Computed values

Q: What does PBEsol give for LiNiO2 (lithium nickel oxide) [C2/m]?
A: The E_f is -1.36 eV/atom.
When LiNiO2 (R-3m) is measured, the formation enthalpy is -593.2 kJ/mol (powder, 298 K, high-temperature oxide melt drop solution calorimetry).

Q: What does HSE06@PBE give for the (11-20) surface of wurtzite AlP [P63mc] (7.7 Å film)?
A: The IP is 6.34 eV.

Q: What does HSE06@PBE give for a (0 1 0) slab of monoclinic hafnium oxide (t_film = 10.3 Å)?
A: The IP is 4.84 eV.

Task: estimate the PET-OMat-S (machine-learned potential) result for CsSnIBr2 perovskite [P4/mmm] (remark: doubtful: the cell and its end members may not have kept one structure).
Answer: enthalpy of mixing ΔH_mix from the Pm-3m end members CsSnI3 and CsSnBr3 4.536 meV/atom

Q: What does SevenNet-l3i5 (machine-learned potential) give for TiVO4 [P21/m]?
A: The mean atomic volume is 16.9 Å³ per atom.

Task: estimate the PBE result for the (001) surface of orthorhombic BaF2 [Pnma] (12.0 Å film).
Answer: electron affinity 0.97 eV

Task: estimate the r2SCAN result for tausonite (strontium titanate).
Answer: theoretical largest energy gap near the Fermi level 2.264 eV and theoretical E_LUMO − E_HOMO 2.264 eV
Experiment gives it a band gap of 3.27 eV (perovskite).

Q: What does PET-OMAD-S (machine-learned potential) give for the neutral point defect Sn_Ti in Pb2SnTiO6 [P4mm] (vs. pure elements, 40 atoms/cell)?
A: The E_f is 4.90 eV.

Q: What does PBEsol give for the (110) surface of HfTiN2 [P4/mmm] (6.6 Å film)?
A: The γ_surf is 1.54 J m-2.

Task: estimate the PBEsol result for the (001) surface of TiW [P21/m] (5.1 Å film).
Answer: γ_surf 2.63 J m-2

Q: What does PBEsol give for the point defect Ge_Al in Ga2AlP2As [P3m1] (site fraction 1/4)?
A: The energy of substitution is 1.63 eV.

Task: estimate the PW91 result for the (11-20) surface of Ti2Pt2GeSi [R3m] (8.3 Å film).
Answer: electron affinity 4.15 eV

Q: What does PBE+D3(BJ) give for a sheet of BiSbSe2Te [R-3m] (number of layers: 2)?
A: The electron affinity is 4.74 eV.

Q: What does LDA give for TiNbSi4 [F222]?
A: The E_f is -0.66 eV/atom.

Q: What does PBE give for the (11-20) surface of AuCuSnBi [P3m1] (4.4 Å film)?
A: The average DOS within approximately ±0.2 eV of the Fermi level is 0.361 states/eV per atom.

Task: estimate the PBE0@PBE result for a sheet of InGaSe2 [P3m1] (1 layer).
Answer: theoretical band-gap energy 3.05 eV

Task: estimate the PBEsol result for a (1 1 0) slab of RuCoSi2 [P4/mmm] (t_film = 6.1 Å).
Answer: average nearest-neighbor distance ⟨dNN⟩ 2.376 Å, slab thickness d between the centres of the outermost atoms 4.139 Å and minimum interatomic distance 2.273 Å

Task: estimate the PBEsol result for Ga2AlPAs2 [I-4m2].
Answer: transverse elastic wave velocity in the polycrystal 3.179 km/s and θD^el 375.9 K

Q: What does PBE give for a (0 1 0) slab of SnPbSi4Ge6 [Cm] (t_film = 6.1 Å) (remark: doubtful: it includes the strain energy of another functional's geometry)?
A: The γ_surf is 0.92 J m-2.

Task: estimate the PBEsol result for the point defect Mo_Ta (6-fold site) in Ti3Ta3Al2C4 [P-3m1] (site fraction 1/12).
Answer: average DOS within approximately ±0.4 eV of the Fermi level 0.302 states/eV per atom

Task: estimate the PBE result for a (11-20) film of PtNiAl3 (ca. 8 Å thick, outermost aluminum exchanged for ruthenium).
Answer: total magnetic moment per atom 0.03 μB/atom

Q: What does revPBE give for a (0 0 1) slab of B1 magnesium selenide (t_film = 8.2 Å)?
A: The γ_surf is 0.27 J m-2.

Task: estimate the PBEsol+D3(BJ) result for a (11-20) slab of In3AsSb2 [P-3m1] (t_film = 6.2 Å) (remark: doubtful).
Answer: average DOS within approximately ±0.2 eV of the Fermi level 0.698 states/eV per atom

Task: estimate the PBEsol result for a (1 0 0) slab of Sr4As2O [I4/mmm] (t_film = 12.0 Å).
Answer: γ_surf 0.81 J m-2